Computed values

LDA predicts that the (100) surface of In3GaP4 (space group I-42m) (14.4 Å film) has an ionization potential (IP) of 5.44 eV.
PBEsol predicts that the (100) surface of In4AlAs5 (space group I-4) (14.2 Å film) has an ionization potential (IP) of 4.70 eV.
HSE06 gives the AgBO$_{2}$ (110) surface (space group #122) (4.9 Å thin film) an ionization potential (IP) of 6.02 eV.
LDA predicts that a two-dimensional (2D) nanosheet of Nb$_{2}$Mo$_{3}$S$_{7}$Se$_{3}$ (remark: doubtful) has an ionization potential (IP) of 6.01 eV.
r2SCAN predicts that a slab model of the (100) surface of YAl$_{3}$O$_{6}$ (ca. 10 Å thick, in the ordered crystal's own setting, outermost Al sites occupied by In) (remark: doubtful: the cells may differ in a second way, such as a distortion that only some of them made, so their differences needn't come from the stated change) has an ionization potential (IP) of 5.00 eV.
r2SCAN+D4 gives the ordered ZnSe$_{0.5}$Te$_{0.5}$ (010) surface (space group #8) (6.2 Å thin film) an ionization potential (IP) of 5.70 eV.
r2SCAN+rVV10 predicts that the RaAs$_{2}$O$_{6}$ (10$\bar{1}$1) surface (space group #162) (10.4 Å thin film) has an ionization potential (IP) of 6.91 eV.
PBEsol gives the ordered Rb$_{0.5}$K$_{0.5}$C (010) surface (space group #62) (5.7 Å thin film) an ionization potential (IP) of 3.30 eV.
r2SCAN+D3(BJ)-ATM predicts that the ordered Mg$_{0.5}$Zn$_{0.5}$S (010) surface (space group #62) (9.1 Å thin film) has an ionization potential (IP) of 6.11 eV.
HISS gives a two-dimensional (2D) nanosheet of BSe (space group #42) (1-layer) an ionization potential (IP) of 6.43 eV.
HISS+SOC gives the ordered Cd$_{0.8}$Hg$_{0.2}$S$_{0.8}$Se$_{0.2}$ (11$\bar{2}$0) surface (space group #160) (6.2 Å thin film) an ionization potential (IP) of 6.60 eV.
r2SCAN+D3(BJ)-ATM predicts that the (100) surface of HfGeO4 (space group I41/amd) (10.0 Å film) has an ionization potential (IP) of 7.55 eV.
LDA predicts that the ordered Mg$_{0.5}$Cd$_{0.25}$Zn$_{0.25}$S (010) surface (space group #8) (8.0 Å thin film) has an ionization potential (IP) of 6.57 eV.
PBEsol gives the (11-20) surface of Cd4ZnS4Te (space group R3m) (4.1 Å film) an ionization potential (IP) of 5.87 eV.
LDA gives a two-dimensional (2D) nanosheet of Pt$_{3}$S$_{2}$Se$_{4}$ an ionization potential (IP) of 5.96 eV.
PBEsol predicts that the (010) surface of BaAu2SnS4 (space group I222) (11.5 Å film) has an ionization potential (IP) of 5.77 eV.
HSE06 predicts that the ordered InP$_{0.4}$As$_{0.2}$Sb$_{0.4}$ (100) surface (space group #44) (4.4 Å thin film) has an ionization potential (IP) of 5.50 eV.
PBEsol gives the CaO$_{2}$ (010) surface (space group #33) (3.6 Å thin film) an ionization potential (IP) of 5.28 eV.
LDA predicts that the IrPTe (001) surface (space group #61) (12.2 Å thin film) has an ionization potential (IP) of 5.09 eV.
r2SCAN predicts that the CdHgZnSe$_{3}$ (010) surface (space group #8) (8.4 Å thin film) has an ionization potential (IP) of 5.83 eV.
SOGGA predicts that the (11-20) surface of MgAgCl3 (space group R-3) (9.7 Å film) has an ionization potential (IP) of 6.84 eV.
r2SCAN+D3(BJ) gives a two-dimensional (2D) nanosheet of GaGeSe (space group #166) (2L) an ionization potential (IP) of 5.15 eV.
HSE06+D3(BJ) gives a sheet of Bi2In2Sb2Te9 (space group C2/m) (1 layer) an ionization potential (IP) of 5.38 eV.
PBEsol gives a two-dimensional (2D) nanosheet of Li$_{2}$TeI$_{6}$ an ionization potential (IP) of 6.40 eV.
WC predicts that the (010) surface of Al5P2As2Sb (space group Cm) (6.0 Å film) has an ionization potential (IP) of 5.25 eV.
r2SCAN predicts that the (100) surface of SrGaN (space group P4/nmm) (3.8 Å film) has an ionization potential (IP) of 2.52 eV.
PBEsol predicts that the ordered Rb$_{0.5}$K$_{0.5}$SbS$_{2}$ (100) surface (space group #5) (15.2 Å thin film) has an ionization potential (IP) of 4.37 eV.
r2SCAN+D3(BJ) predicts that a two-dimensional (2D) nanosheet of ZrS$_{2}$ (space group #166) (3L) has an ionization potential (IP) of 6.76 eV. Measurements on ZrS2 (P-3m1) find an ionisation energy of 6.9 eV (single crystal, (001) face, photoemission threshold).
r2SCAN predicts that the ordered Cd$_{0.6}$Hg$_{0.4}$Se$_{0.4}$Te$_{0.6}$ (010) surface (space group #8) (6.7 Å thin film) has an ionization potential (IP) of 5.49 eV.
HSE06 predicts that the BaTeI (010) surface (space group #71) (6.5 Å thin film) has an ionization potential (IP) of 5.56 eV.
HSE06 predicts that the KInO$_{2}$ (11$\bar{2}$0) surface (space group #194) (6.6 Å thin film) has an ionization potential (IP) of 5.02 eV.
mBEEF gives the KIO$_{2}$F$_{2}$ (100) surface (space group #29) (4.1 Å thin film) an ionization potential (IP) of 7.51 eV.